First-principles data

Task: estimate the hybrid DFT (HSE06) result for a neutral Te vacancy (site 1 of 6) in Zn7SeTe6 (R3m) (42-atom cell).
Answer: computed maximum gap around the Fermi energy 1.651 eV and computed gap between the highest occupied and lowest unoccupied levels 1.651 eV

Task: estimate the r2SCAN+D3(BJ) result for Sn5S4Se6 (P3m1).
Answer: computed maximum gap around the Fermi energy 0.750 eV and computed gap between the highest occupied and lowest unoccupied levels 0.750 eV
Experiment gives SnS0.8Se1.2 (alloy, P-3m1) an optical gap of 1.53 eV (300 K, piezoreflectance).

Task: estimate the evGW0@r2SCAN result for gasparite-(La) (LaAsO4).
Answer: computed maximum gap around the Fermi energy 7.546 eV and computed gap between the highest occupied and lowest unoccupied levels 7.546 eV

Q: What does RS-DDH give for Sn substituting for Pb (site 2 of 2) in PbTiO3 (C2/c) (1 in 8)?
A: The computed maximum gap around the Fermi energy is 4.057 eV and the computed gap between the highest occupied and lowest unoccupied levels is 4.057 eV.

Task: estimate the DSH result for the Pd_Mo defect in scheelite-type BaMoO4 (I41/a) (site fraction 1/4).
Answer: computed maximum gap around the Fermi energy 4.633 eV and computed gap between the highest occupied and lowest unoccupied levels 4.633 eV
In experiments on BaMoO4 (I41/a), the optical gap is 4.43 eV (at an unstated temperature, by optical absorption, on a single crystal).

Task: estimate the DFT (LDA) result for rhombohedral CsRb2Au3As2 (R-3m).
Answer: computed maximum gap around the Fermi energy 1.148 eV and computed gap between the highest occupied and lowest unoccupied levels 1.148 eV

Task: estimate the hybrid DFT (HSE06) result for Sr substituting for Na in NaLi2CrO4 (I-42m) (1 in 4).
Answer: computed maximum gap around the Fermi energy 0.955 eV, computed gap between the highest occupied and lowest unoccupied levels 0.000 eV, total spin moment per cell 5 μ_B and largest local magnetic moment (spin contribution) 1.461 μ_B

Task: estimate the hybrid DFT (HSE06) result for the neutral Na_i defect in tetragonal CsRbNa2Se2 (P4mm) (periodic cell with 24 atoms).
Answer: computed maximum gap around the Fermi energy 2.626 eV and computed gap between the highest occupied and lowest unoccupied levels 0.000 eV